Simulation summary

* Bi2Te3 (R-3m, No. 166), biaxially strained by -2% in the (0001) plane: PBE+D3(BJ) lattice constant a 4.300 Å, c-axis lattice parameter 30.93 Å, theoretical density 8.056 g cm⁻³, mean distance to the closest neighbouring atom 3.087 Å, d_min(Bi–first shell) 3.053 Å, maximum first-shell bond length around bismuth 3.226 Å [measured: unstrained Bi2Te3 (rhombohedral tetradymite, R-3m): a = 4.387, c = 30.498 Å (hexagonal setting, powder X-ray diffraction); unstrained Bi2Te3 (rhombohedral, R-3m): density 7.7 g/cm³ (293 K)]
* Sn2Si4C5Ge (P3m1): rev-vdW-DF2 E_f 0.2 eV/atom
* L10 AuCu (P4/mmm, No. 123): LDA density of states within about 0.2 eV of the Fermi energy 0.302 states/eV per atom, mean magnitude of the group velocity on the Fermi surface 10.72 10⁵ m/s
* NaLiCl2 (P4/mmm, No. 123), biaxially strained by -4.5% in the (001) plane: PBE εzz (z normal to the (001) plane) 3.039 %